Computed values

crystal	symmetry	system	method	remark	result	experiment
CdMg₂O₃	P3̄m1	-1.6% biaxial strain parallel to (101̄0)	LDA	-	energy difference ΔE with respect to the unstrained lattice 5.740 meV/atom; mean in-plane stress (negative in compression) -5.684 GPa	-
Zr₃Si₄C₇	R3m	-	SevenNet-0 (machine-learned potential)	-	bulk modulus 187 GPa	-
Tl3SbS3	R3m	-	PBE0	-	calculated electronic band gap 2.66 eV	band gap 1.48 eV (direct)
NbLa₂LiO₆	P2₁/c	-	WC	doubtful	mh* (harmonic average over directions) 2.352 m₀	-
MgGa2Te4	I-4	-	PBEsol	-	average volume per atom 31.4 Å^3/atom	-
Au₂ThCs₂Se₄	C2/m	-	PET-MAD-S 1.6 (machine-learned potential)	without LO-TO splitting	top zone-centre optical mode 205 cm-1	-
GaPdCaBa	R3m	-	PBEsol	doubtful	⟨vF⟩ 3.012 10⁵ m/s	-
A15 RhNb₃	-	-	PBEsol	-	N(E) within ~0.4 eV of EF 0.911 states/eV per atom; Hill shear modulus 92.76 GPa; isotropic Young's modulus in the Voigt–Reuss–Hill (VRH) scheme 244.0 GPa; c11 412.4 GPa; c12 123.9 GPa; c44 68.49 GPa	-
ZrV2N3	P4/mmm	on the lattice of ZrTi2N3	r2SCAN	-	average nearest-neighbor distance 2.104 Å; mean distance d_avg of the 6 nearest atoms from the V site 2.177 Å	-
CoNbTiSi₂	I4̄m2	at 7.5 GPa	PBEsol	-	average volume per atom 14.3 Å^3/atom	-
ZnBaO₂	Cmcm	+1% biaxial strain parallel to (010)	PET-OMAD-S (machine-learned potential)	-	average volume per atom 15.4 Å^3/atom	unstrained ZnBaO2 (P3121): volume 16.84 Å³/atom (diffraction)
wurtzite CdS	P6₃mc	+1.5% biaxial strain parallel to (112̄0)	PBEsol	-	average volume per atom 25.2 Å^3/atom	unstrained CdS (P63mc): volume 25.12 Å³/atom (diffraction)
Y₃N₂	R3̄m	at the lattice parameters of Sc₃N₂	r2SCAN	doubtful: a control may not isolate what it is meant to, or may not be quite as described	direction-averaged Drude plasma frequency 3.078 eV; in-plane Drude plasma frequency 3.283 eV; c-axis Drude plasma frequency 2.619 eV; (ρλ)_avg over directions 15.55 10⁻¹⁶ Ω m²; basal-plane resistivity scaling figure of merit (ρ0λ) 13.55 10⁻¹⁶ Ω m²; c-axis resistivity scaling figure of merit (ρ0λ) 22.09 10⁻¹⁶ Ω m²	-
SnCaSrO₄	Pmc2₁	-	r²SCAN+D3(BJ)-ATM	-	ΔHf -2.72 eV per atom	-
Ag3TaSe4	P-43m	-	DD-PBE0	-	calculated electronic band gap 2.86 eV	-
CuBa₂LiP₂	P6̄m2	-	HSE06	-	calculated electronic band gap 1.03 eV	-